DFT results

When a Cl atom occupying a S lattice site (ClS) (site 4 of 7) in monoclinic NbW3S7Se in Cm (1 in 14) is calculated with HSE06+D3(BJ) (remark: doubtful: it includes the strain energy of another functional's geometry), the substitution energy is -0.24 eV.
We ran LDA on a neutral Y vacancy defect (VY) (next to 6 S) in trigonal Y3SeS2 in P-3m1 (24-atom cell) and found that its density of states within about 0.4 eV of the Fermi level is 0.415 states/eV per atom.
When L21 FeCo2Ga is calculated with PBEsol+DMFT, the largest lasting moment of a d shell in the paramagnet is 2.579 μB and the largest instantaneous moment of a d shell is 2.785 μB.
When Sc4In2Al2ON7 in Cm (middle pair) is calculated with r2SCAN, the shortest distance between the two O atoms is 3.280 Å.
When monoclinic HfTe2Cl2 in C2/m is calculated with r2SCAN+D3(BJ), the reflectance at 589 nm is 29.14 %, the refractive index at 589 nm is 2.289, the extinction coefficient at 589 nm is 1.450, the refractive index at 193 nm is 1.901 and the extinction coefficient at 193 nm is 1.207.
We ran HISS on a Ta atom occupying an In lattice site (TaIn) in wurtzite InAs (6.25% Ta) and found that its calculated gap between filled and empty levels is 0.570 eV, its net spin moment of the cell is 2 μB and its largest spin moment on one atom is 1.220 μB.
When the (11-20) face of trigonal Sc3Zn2Ga in P-3m1 (7.0 Å film) is calculated with r2SCAN, the density of states within about 0.2 eV of the Fermi level is 0.792 states/eV per atom.
When a neutral interstitial O atom (O_i) in cubic TiAl7 in Fm-3m (32-atom cell) is calculated with TASK, the density of states within about 0.4 eV of the Fermi level is 0.450 states/eV per atom.
We ran r2SCAN on pyrochlore Sc2Si2O7 and found that its Poisson's ratio (Hill average) is 0.245, its longitudinal speed of sound in a polycrystal is 10.69 km/s, its transverse speed of sound in a polycrystal is 6.214 km/s and its elastic Debye temperature is 981.7 K.
We ran HSE03 on the (110) face of tetragonal Nb5Cr4Fe in P4/mmm (4.3 Å film) and found that its density of states within about 0.2 eV of the Fermi level is 0.620 states/eV per atom, its spin polarisation near the Fermi level is 9.10 % and its largest spin moment on one atom is 3.061 μB.
We ran HSE06 on a P atom occupying an O lattice site (PO) (5-fold site) in monoclinic Li3TaO4 in P2/c (1 in 16) (remark: doubtful: the moment doesn't fit the electron count, so bands are partly filled on this k-mesh) and found that its calculated widest gap near the Fermi level is 2.152 eV, its calculated gap between filled and empty levels is 0.000 eV, its net spin moment of the cell is 0.500 μB and its largest spin moment on one atom is 0.171 μB. In experiments on undoped Li3TaO4 (alloy, Fm-3m), the band gap is 4.65 eV.
We ran PBEsol on orthorhombic TiAl2 in Pmmn and found that its volume is 16.3 Å³/atom. As measured, TiAl2 (Cmmm) has a volume of 16.09 Å³/atom (diffraction).